DFT results

| compound | symmetry | case | theory | remark | result | lab value |
|---|---|---|---|---|---|---|
| Ag5PO4F2 | Amm2 | +3% [100] uniaxial strain, lateral dimensions fixed | HSE06 hybrid DFT | - | calculated smallest direct gap 2.056 eV; energy relative to the unstrained cell 3.663 meV/atom; uniaxial stress, positive in tension 2.952 GPa | - |
| Sn2Ge3S2Se3 | R3m | - | r2SCAN-L | doubtful: it includes the strain energy of another functional's geometry | formation energy -0.28 eV per atom | - |
| GeBi2Te4 | R-3m | +2% biaxial strain parallel to (10-10) | DFT-LDA | - | hole mass (harmonic mean over directions) 0.293 m_e | - |
| Li14Mn2O9 | P-3 | - | r2SCAN meta-GGA | - | largest spin moment on one atom 3.974 μB | - |
| Ta7W | Cmmm | +1% uniaxial deformation along [100] | DFT (PBEsol) | - | volume 17.4 Å³ per atom | - |
| IrSi (iridium monosilicide) | P2_1/c | - | HSE12s | - | volume 13.5 Å³ per atom | IrSi (Pnma): volume 13.99 Å³/atom (diffraction) |
| Zr4Au4AlGa3 | P-43m | +3% uniaxial deformation along [001] | r2SCAN+SOC | - | energy relative to the unstrained cell 6.323 meV/atom; uniaxial stress, positive in tension 3.272 GPa | - |
| TiFePtZn | F-43m | - | OFR2 | - | calculated band gap 0.00 eV | - |
| BaScSiF | P4/nmm | - | SevenNet-0 (machine-learned potential) | - | bulk modulus 47 GPa | - |
| CAl4Cl6O | R3m | - | DFT-LDA | - | calculated smallest direct gap 2.297 eV | - |
| TiCo7 | Fm-3m | -2.25% biaxial strain parallel to (001) | DFT (PBEsol) | - | energy relative to the unstrained cell 10.09 meV/atom; mean in-plane stress, positive in tension -6.526 GPa | - |
| ZrO2 (zirconium oxide) | Pca2_1 | shear strain of +3% between the [010] and [100] directions | DFT (PBEsol) | doubtful | electron effective mass 1.75 electron masses | - |
| BaCuBiS3 | P2_1/m | +0.75% uniaxial deformation along [010] | r2SCAN meta-GGA | - | longest distance from S to its first shell of neighbours 3.207 Å; mean transverse strain -0.219 % | - |
| Ca3RhCu | P2_1/m | - | PET-OMAD-S (machine-learned potential) | - | formation energy -0.20 eV per atom | - |
| Sr2PtNi3 | R-3m | - | HSE06 hybrid DFT | - | density of states within about 0.2 eV of the Fermi level 0.351 states/eV per atom; shear modulus (Hill average) 37.30 GPa; Young's modulus (Hill average) 98.28 GPa; elastic constant C11 138.1 GPa; elastic constant C12 60.16 GPa; elastic constant C13 65.68 GPa | - |
| C20H13Br2N | P-1 | - | PET-OMat-S+D3(BJ) (machine-learned potential) | without LO-TO splitting | highest zone-center phonon 3143 cm⁻¹ | - |
| Pt4Ag3 | R3 | - | EAM (force field) | - | volume 15.2 Å³ per atom | - |
| Sb2InSn | Cmmm | - | DFT-LDA | - | volume 27.6 Å³ per atom | - |
| Y2Zn17 | R-3m | +2.4% biaxial strain parallel to (0001) | DFT (PBEsol) | - | density of states within about 0.4 eV of the Fermi level 0.255 states/eV per atom; energy relative to the unstrained cell 10.13 meV/atom; mean in-plane stress, positive in tension 4.766 GPa | - |
| B3NP2 | P3m1 | - | DFT (PBEsol) | - | elastic constant C13 65.84 GPa; elastic constant C33 529.4 GPa; elastic constant C44 156.8 GPa; Poisson's ratio (Hill average) 0.191; Vickers hardness (empirical estimate) 23.23 GPa; longitudinal speed of sound in a polycrystal 11.42 km/s | - |
| Mg6GeO8 | Fm-3m | - | DFT-LDA | - | electron effective mass 0.36 electron masses | - |
| KCaSn2O6 | Cmmm | - | DFT (PBEsol) | - | calculated band gap 0.00 eV | - |
| beta-CoGa | - | 15 GPa | r2SCAN meta-GGA | - | lattice constant a 2.784 Å; density 9.900 g/cm³; mean distance to the nearest neighbour 2.411 Å; shortest distance from Ga to its first shell of neighbours 2.411 Å; longest distance from Ga to its first shell of neighbours 2.411 Å; change in volume -6.204 % | CoGa (CsCl type, Pm-3m) at ambient pressure: a = 2.882 Å |
| SrAu4As4 | I4/m | - | DFT (PBEsol) | without LO-TO splitting | highest zone-center phonon 215 cm⁻¹ | - |